With MACE-MPA-0 (machine-learned potential), we obtain for ZrTaPd<sub>8</sub> (space group #65) an E<sub>f</sub> of -0.27 eV atom⁻¹.

With SOGGA11, we obtain for Ni3Ag3Ga2 (space group Pmmm) (on the lattice of Ni3Cu3Ga2) a calculated energy gap of 0.00 eV.

With G0W0+BSE, we obtain for Hg<sub>2</sub>BiSbO<sub>6</sub> (space group #148) a median optical transition energy of 5.567 eV.

Measurements on PbSiO3 (P2/c) find a volume of 14.93 Å³/atom (diffraction). Calculations on PbSiO<sub>3</sub> (space group #13) with SevenNet-0 (machine-learned potential) yield a cell volume per atom of 15.7 Å3/atom.

Calculations on YRu (space group #221) (-0.75% uniaxial deformation along [111]) with HSE06 yield a density of states within about 0.2 eV of the Fermi energy of 0.487 states/eV per atom, a mean Fermi velocity ⟨v<sub>F</sub>⟩ of 9.115 10⁵ m/s, an E<sub>strain</sub> of 0.336 meV per atom and an axial stress under uniaxial loading (tensile positive) of -0.703 GPa.

With SevenNet-l3i5 (machine-learned potential), we obtain for BaCuSn3 (space group I4mm) a cell volume per atom of 27.6 Å3/atom.

Calculations on LiHf2Cl6 (space group P-31m) with PET-OMat-S (machine-learned potential) (remark: without LO-TO splitting) yield a highest phonon wavenumber at q = 0 (without LO–TO splitting) of 296 cm-1.

Calculations on In<sub>2</sub>Ga<sub>2</sub>AlSb<sub>5</sub> (space group #20) with HSE06 yield a calculated E<sub>g</sub> (direct) of 0.748 eV.

Calculations on Mo<sub>2</sub>Re<sub>2</sub>S<sub>7</sub>Se (space group #156) (pressurized to 1 GPa) with r2SCAN+D3(BJ) yield a length of lattice vector a of 3.199 angstrom, a cell length c of 24.06 angstrom, a density of 6.758 g/cm³, a mean nearest-neighbour (NN) spacing of 2.400 angstrom, a minimum distance from Re to its nearest neighbors of 2.372 angstrom and a longest Re–neighbour distance in the first coordination sphere of 2.390 angstrom.

Calculations on Ni<sub>7</sub>Mg (space group #225) with MS-B86bl yield a net spin moment of 0.49 μB/atom.

Calculations on IrPd (space group #141) with r²SCAN yield a density of states within about 0.2 eV of the Fermi energy of 1.063 states/eV per atom, a mean Fermi velocity ⟨v<sub>F</sub>⟩ of 4.119 10⁵ m/s, a Hill shear modulus of 123.0 GPa, a Young's modulus E in the Hill approximation of 322.2 GPa, an elastic stiffness constant C<sub>11</sub> of 402.8 GPa and an elastic stiffness constant C<sub>12</sub> of 221.4 GPa.

Calculations on Cd<sub>2</sub>HfTiO<sub>6</sub> (space group #146) with DSH yield a calculated energy gap of 5.40 eV.

With PBEsol, we obtain for Nb<sub>2</sub>Cu<sub>3</sub>Ni (space group #194) (keeping the Nb<sub>2</sub>Cu<sub>3</sub>Al lattice) a density of states within about 0.4 eV of the Fermi energy of 1.089 states/eV per atom.

Calculations on CH<sub>5</sub>NO<sub>2</sub> (space group #7) (pressurized to 4 GPa) with HSE06+D3 yield a calculated E<sub>g</sub> (direct) of 6.048 eV.

Calculations on ordered CrBr<sub>3.5</sub>Cl<sub>0.5</sub> (space group #8) (keeping the Mo<sub>2</sub>Br<sub>7</sub>Cl lattice) with PBEsol+DMFT yield a highest long-lived on-site d-electron moment in the paramagnetic (PM) phase of 3.034 μ_B and a largest instantaneous d-electron local moment of 3.260 μ_B.

With r²SCAN, we obtain for Sb<sub>3</sub>SeS (space group #63) (remark: doubtful: it includes the strain energy of another functional's geometry) an E<sub>f</sub> of 0.13 eV atom⁻¹.